1. tetragonal AgSc₄AlSe₈ in P4̄2m, #111, uniaxial ε_[100] = +2.4%, ε⊥ = 0: DD-r2SCANH calculated smallest direct gap 2.958 eV
2. tetragonal Rb₄HfSe₄ in I4̄2m, #121: HSE06 calculated smallest direct gap 3.107 eV
3. tetragonal AuTaF₆ in P4₂/mcm, #132: r²SCAN calculated smallest direct gap 2.131 eV
4. tetragonal Pb₂HfO₄ in I4/mmm, #139: HSE06 calculated smallest direct gap 2.827 eV
5. trigonal GeSc₄Se₇ in P3̄m1, #164, +1.5% axial strain in the [112̄0] direction: HSE06 calculated smallest direct gap 1.889 eV
6. CsVCl6 in F-43m: GW (G0W0@r2SCAN) calculated smallest direct gap 3.508 eV
7. monoclinic CdSn₂O₂Cl₂ in C2/m, #12: r2SCAN+rVV10 calculated smallest direct gap 2.536 eV
8. orthorhombic C₂As₂Te₃ in Pnma, #62: HSE06 calculated smallest direct gap 0.650 eV
9. orthorhombic Cu₂SnTe₃ in Imm2, #44, under 1 GPa: HSE06 (remark: doubtful) calculated smallest direct gap 0.336 eV
10. monoclinic C₅H₁₂N₂S in P2₁/c, #14, under 1 GPa: LDA calculated smallest direct gap 3.892 eV
11. trigonal ScGe₂BiTe₅ in P3m1, #156: HSE06 calculated smallest direct gap 1.005 eV, hole mass (harmonic mean over directions) 0.222 m_e
12. rhombohedral GeTeF₆ in R3̄, #148, under 5 GPa: mTASK calculated smallest direct gap 3.427 eV
13. tetragonal Al₄BSb₅ in I4̄m2, #119: r2SCANh calculated smallest direct gap 0.894 eV
14. monoclinic In₂AlGa₅P₆As₂ in Pm, #6: PBEsol0 calculated smallest direct gap 2.290 eV
15. ZnPb3S3Se in R3m: r²SCAN calculated smallest direct gap 0.758 eV
16. HfPt2SSe5 in Cm: HSE06+D3 calculated smallest direct gap 1.576 eV
17. tetragonal LiAg₂TaSe₄ in I4̄, #82: r2SCAN0 calculated smallest direct gap 3.469 eV
18. GePBr in P63mc, at 1 GPa: HSEsol calculated smallest direct gap 1.510 eV
19. cubic Pb₂AlNbO₆ in Fm3̄m, #225: HSE06 calculated smallest direct gap 3.760 eV, hole mass (harmonic mean over directions) 0.424 m_e
20. orthorhombic C₄H₁₂Pb in Pnma, #62: r2SCAN+D3(BJ) calculated smallest direct gap 4.528 eV
21. hexagonal tungsten ditelluride (WTe₂) in P6̄m2, #187, -1.5% equibiaxial strain in (0001), other strain components zero: HSE06 calculated smallest direct gap 1.578 eV
22. cubic Cs₄Ta₃NbO₁₂ in Im3̄m, #229: r2SCANh calculated smallest direct gap 2.771 eV
23. ZnS in P3m1: HISS calculated smallest direct gap 3.931 eV; vs expt.: ZnS (F-43m): band gap 3.72 eV (single crystal, 300 K)
24. trigonal Li₃AgLu₄S₈ in P3̄m1, #164: r²SCAN calculated smallest direct gap 1.881 eV